First-principles data

compound, symmetry, case, functional, result, observed
orthorhombic chromium tetraboride, Immm, "uniaxial [100] strain of +1.6%, laterally clamped", DFT (PBEsol), density of states within about 0.2 eV of the Fermi energy 0.118 states/eV per atom; strain energy 2.797 meV/atom; applied uniaxial stress (σ > 0 for tension) 7.499 GPa, -
tetragonal Nb-Ni compound NbNi, P4/nmm, -, HSE03, atomic volume 14.3 Å3/atom, -
tetragonal Al-Ni compound AlNi₂, I4/mmm, -, r²SCAN+SOC, atomic volume 11.3 Å3/atom, -
hexagonal V₃N (vanadium nitride), P6₃22, -, PET-OMat-S (machine-learned potential), atomic volume 11.5 Å3/atom, -
AgZnAsO4, I-4, -, HSE06+BSE, binding energy E_b of the lowest-energy direct exciton 0.613 eV; E_opt (first bright exciton) 2.707 eV; real part of the complex refractive index at 589 nm with excitonic effects 1.946, -
trigonal Nb-W-Mo compound Nb₄W₂Mo₃, P3̄m1, -, MACE-MPA-0 (machine-learned potential), second-order elastic constant C44 122.0 GPa; ν_H 0.355; longitudinal sound velocity v_l (polycrystalline) 5.875 km/s; transverse sound velocity v_t of the polycrystalline aggregate 2.785 km/s; Debye temperature from elastic constants 364.1 K, -
alpha-LiMgP, -, -, RS-DDH, theoretical electronic band gap 2.29 eV, "band gap 2.3 eV (cubic MgAgAs type (C1b, half-Heusler), powder, 300 K, UV-Vis diffuse reflectance)"
trigonal CsLiSnBr₆ (cesium lithium tin bromide), P312, -, DFT (r2SCAN), atomic volume 38.2 Å3/atom, -